PET-OMAD-S+D3(BJ) (machine-learned potential) predicts that Sn3SSe5 [No. 146] ((0001) plane strained biaxially by +0.75%) has an E(ε) − E(0) of 0.755 meV per atom and a mean in-plane normal stress in the tension-positive convention of 0.699 GPa.
revPBE predicts that SnAgNi2 [No. 216] has a ΔEf of 0.1 eV atom⁻¹.
GGA-PBEsol predicts that Sn2Si4C5Ge [P3m1] (remark: doubtful: it includes the strain energy of another functional's geometry) has a ΔEf of 0.2 eV atom⁻¹.
DFT-LDA gives Ge5Si6C5 [No. 8] (at p = 4 GPa) a DOS within ~0.4 eV of EF of 0.138 states/eV per atom.
HSE06@PBE gives Si2N2O [No. 36] (under biaxial strain of -3% in the (001) plane, other dimensions fixed) a calculated minimum vertical band gap of 7.075 eV.
GGA-PBE gives ordered Hf1.5Zr1.5O [No. 5] ((001) plane strained biaxially by -1%) a DOS within ~0.2 eV of EF of 0.666 states/eV per atom, an E(ε) − E(0) of 3.002 meV per atom and a mean in-plane normal stress in the tension-positive convention of -2.684 GPa.
r²SCAN predicts that ZnMg2O3 [No. 156] ((0001) plane strained biaxially by -0.8%) has an εzz (z normal to the (0001) plane) of 0.983 %.
HSE06@PBE gives ordered Sn0.5Ge0.5O2 [No. 65] (applied [001]–[010] shear of +5.4%) a calculated bandgap of 2.7 eV.
WC predicts that La3TiSc2O9 [Cmmm] has a calculated bandgap of 0.0 eV.
GGA-PBE gives ReMgSrBaO6 [No. 216] (+0.75% axial strain in the [001] direction) a volume of 13 A^3/atom.
GGA-PBE gives NbTiGe2Si2 [No. 22] (+2% axial strain in the [010] direction) a volume of 16 A^3/atom.
GGA-PBE predicts that ordered Mg0.8Zn0.2O [No. 87] has a calculated bandgap of 3.1 eV.
HSE gives TaTe4 [No. 124] ((001) plane strained biaxially by -2.4%) a calculated bandgap of 0.0 eV. When unstrained TaTe4 (P4/mcc) is measured, the band gap is 0 eV (metallic, no gap).
rSCAN gives TiGeSi2O8 [No. 156] (at p = 15 GPa) a volume of 18 A^3/atom.
r²SCAN predicts that simple cubic As has a mass density of 6.274 g/cc, an average distance from each atom to its closest neighbor of 2.707 angstrom, an a-axis lattice constant of 2.707 angstrom and a mean distance d_avg of the 6 nearest atoms from the As site of 2.707 angstrom. In experiments on As (gray, R-3m), the density is 5.78 g/cm³ (298 K).
HSE06@PBE gives α-Si3N4 [P31c] (+1.5% biaxial strain in the (0001) plane) a calculated minimum vertical band gap of 5.857 eV. Measurements on unstrained Si3N4 (P31c) find an optical gap of 5.6 eV (powder, diffuse reflectance edge).
GGA-PBEsol predicts that ordered Ba0.5Sr0.5O [No. 166] has a DOS within ~0.2 eV of EF of 0.695 states/eV per atom and a mean magnitude of the group velocity on the Fermi surface of 1.842 10⁵ m/s.
MACE-MPA-0 (machine-learned potential) predicts that MoNi [P4/mmm] (+1.6% biaxial strain in the (001) plane) has a volume of 13 A^3/atom.
GGA-PBE gives NbZrHf2O8 [No. 21] a mass density of 6.584 g/cc, an average distance from each atom to its closest neighbor of 2.054 angstrom, an a-axis lattice constant of 5.679 angstrom, a b lattice parameter of 10.47 angstrom, a c-axis length of 5.677 angstrom and a mean distance d_avg of the 6 nearest atoms from the Nb site of 2.054 angstrom.
PBE+D3(BJ) predicts that ReMo3S4Se4 [No. 156] (at p = 4 GPa) has a volume of 17 A^3/atom.
HSE06@PBE gives alpha-LiFeO2-type InLiO2 (under biaxial strain of +2.4% in the (001) plane, other dimensions fixed) a calculated minimum vertical band gap of 3.474 eV.
PET-OMat-S (machine-learned potential) gives MoCrN2 [No. 25] ((001) plane strained biaxially by +1%) a volume of 9 A^3/atom.
GGA-PBEsol predicts that Al2GaInSb4 [No. 25] has a harmonic mean of the directional hole effective masses of 0.086 mₑ, a VRH shear modulus G of 27.06 GPa and a Hill-averaged Young's modulus of 68.88 GPa.
r²SCAN predicts that SnTi2O6 [No. 5] ((001) plane strained biaxially by +1%) has an a-axis lattice constant of 9.857 angstrom, a b lattice parameter of 5.446 angstrom, a c-axis length of 6.059 angstrom, a mass density of 3.170 g/cc, an average distance from each atom to its closest neighbor of 1.825 angstrom and a minimum distance from O to its nearest neighbors of 1.807 angstrom.
GGA-PBEsol predicts that alpha-cristobalite SiO2 [No. 92] (at p = 3 GPa) has a calculated minimum vertical band gap of 5.710 eV. In experiments on SiO2 (P42/mnm) at ambient pressure, the optical gap is 8.75 eV (single crystal, 290 K, optical absorption threshold).
DFT-LDA predicts that ordered Si0.5Ge0.5C [No. 187] has a lowest optical phonon frequency at Γ (imaginary shown as negative) of 49.05 1/cm.
DFT-LDA predicts that ordered Ta0.5Nb0.5P [No. 44] has a volume of 15 A^3/atom.
GGA-PBE gives SiHfCN [No. 123] a mass density of 8.781 g/cc, an average distance from each atom to its closest neighbor of 2.159 angstrom, an a-axis lattice constant of 3.054 angstrom, a c-axis length of 4.717 angstrom and a mean distance d_avg of the 6 nearest atoms from the Si site of 2.226 angstrom.
rSCAN gives Al2FeO4 spinel a magnetic moment per atom of 0.0 μB/atom.
GGA-PBEsol gives ordered Ga0.5Al0.5As [No. 156] ((0001) plane strained biaxially by +1.5%) (remark: doubtful) a maximum first-shell bond length around arsenic of 2.489 angstrom.
AM05 predicts that ZnTe [No. 186] (relaxed from P63mc polymorph 2) has a volume of 28 A^3/atom. Experiment gives ZnTe (F-43m) a volume of 28.08 Å³/atom (diffraction).
PET-OMat-S (machine-learned potential) predicts that 3C-SiC ((111) plane strained biaxially by +1%) has an E(ε) − E(0) of 3.604 meV per atom and a mean in-plane normal stress in the tension-positive convention of 5.383 GPa.